DFT results

With r²SCAN+U, we obtain for VWO4 [P-421m] a theoretical VBM–CBM gap of 1.00 eV. Calculations on W$_{5}$Si$_{3}$Te$_{3}$Se$_{7}$S$_{6}$ [Pm, monoclinic] with HSE yield a theoretical VBM–CBM gap of 1.83 eV. With r²SCAN, we obtain for NaAlSi$_{2}$O$_{6}$ jadeite a theoretical VBM–CBM gap of 6.35 eV. Calculations on Sc$_{2}$SbSe [Pmmn, orthorhombic] with r²SCAN yield a theoretical VBM–CBM gap of 0.00 eV. With GGA-PBEsol, we obtain for Pd$_{5}$Au$_{2}$O$_{8}$ [P2$_{1}$/c, monoclinic] a theoretical VBM–CBM gap of 0.00 eV. Calculations on BaTi(CN$_{2}$)F$_{4}$ [C2/m, monoclinic] with r²SCANh yield a theoretical VBM–CBM gap of 2.93 eV. With HSE, we obtain for ordered In$_{0.5}$Ga$_{0.5}$N [Pna2$_{1}$, orthorhombic] a theoretical VBM–CBM gap of 1.72 eV. As measured, In0.5Ga0.5N (alloy, wurtzite, P63mc) has a band gap of 1.75 eV (film, 295 K, optical absorption). Calculations on pyrochlore Sm$_{2}$Hf$_{2}$O$_{7}$ with HSE (remark: 4f levels left out) yield a theoretical VBM–CBM gap of 5.22 eV. Calculations on CsSnBi [C222$_{1}$, orthorhombic] with r²SCANh yield a theoretical VBM–CBM gap of 1.84 eV. With r²SCAN, we obtain for Ga2TeSeCl2 [P21] a theoretical VBM–CBM gap of 2.93 eV. With r²SCAN+D4, we obtain for rhombohedral Sb$_{2}$Te$_{3}$ [R$\bar{3}$m, rhombohedral] (remark: without spin-orbit coupling) a theoretical VBM–CBM gap of 0.36 eV. When it is measured, the band gap is 0.3 eV (300 K). Calculations on AgGa$_{2}$Si$_{2}$AsP$_{4}$ [P2$_{1}$, monoclinic] with r²SCAN yield a theoretical VBM–CBM gap of 1.38 eV. Calculations on CaCdHf$_{2}$O$_{6}$ [R3, rhombohedral] with r²SCAN yield a theoretical VBM–CBM gap of 4.28 eV. With HSE, we obtain for GaAl11O17 [P63/mmc] a theoretical VBM–CBM gap of 5.62 eV. With HSE, we obtain for ordered Mg$_{0.5}$Hg$_{0.5}$Sb [P2$_{1}$/c, monoclinic] a theoretical VBM–CBM gap of 0.55 eV. With r²SCAN, we obtain for La$_{6}$AgIn$_{3}$Te$_{14}$ [P3, trigonal] a theoretical VBM–CBM gap of 0.63 eV. Calculations on Al$_{2}$Ti$_{3}$Si$_{2}$O$_{13}$ [P31m, trigonal] with DD-RSH-CAM yield a theoretical VBM–CBM gap of 5.48 eV. With HSE, we obtain for Ba3HfNb4O15 [P4bm] a theoretical VBM–CBM gap of 3.68 eV. With HSE, we obtain for BaTeF6 [P-1] a theoretical VBM–CBM gap of 5.64 eV. Calculations on Ca$_{2}$Y$_{2}$TeSe$_{3}$ [R$\bar{3}$m, rhombohedral] with r²SCAN yield a theoretical VBM–CBM gap of 0.00 eV. Calculations on ThPtAu [P$\bar{6}$m2, hexagonal] with r²SCAN+rVV10 yield a theoretical VBM–CBM gap of 0.00 eV. Calculations on Pb$_{3}$LaTiNb$_{3}$O$_{14}$ [P1, triclinic] with r²SCAN yield a theoretical VBM–CBM gap of 2.05 eV. With r²SCAN+rVV10, we obtain for PbSnGeSe$_{3}$ [P3m1, trigonal] a theoretical VBM–CBM gap of 0.29 eV. With HSE, we obtain for MgSnN$_{2}$ [P4/m, tetragonal] a theoretical VBM–CBM gap of 2.08 eV. In experiments on MgSnN2 (alloy, Fm-3m), the band gap is 2.3 eV. Calculations on HoScHg [Pnma, orthorhombic] with GGA-PBEsol (remark: 4f levels left out) yield a theoretical VBM–CBM gap of 0.00 eV. With r²SCAN+U, we obtain for MgGeWO$_{6}$ [P4$_{2}$nm, tetragonal] a theoretical VBM–CBM gap of 2.51 eV. With r²SCANh, we obtain for MgTiMoO$_{6}$ [R3, rhombohedral] a theoretical VBM–CBM gap of 3.83 eV. Calculations on PbZrSi2Se6 [P312] with HSE yield a theoretical VBM–CBM gap of 1.93 eV. Calculations on Cu3Ga3Al [P-3m1] with GGA-PBEsol yield a theoretical VBM–CBM gap of 0.00 eV. Calculations on FeSbSe [P21/c] with HSE yield a theoretical VBM–CBM gap of 1.18 eV. With HSE, we obtain for YNbO$_{2}$(SeO$_{3}$)$_{2}$ [Cmce, orthorhombic] a theoretical VBM–CBM gap of 3.83 eV. With HSE, we obtain for ClF [I4mm] a theoretical VBM–CBM gap of 4.02 eV.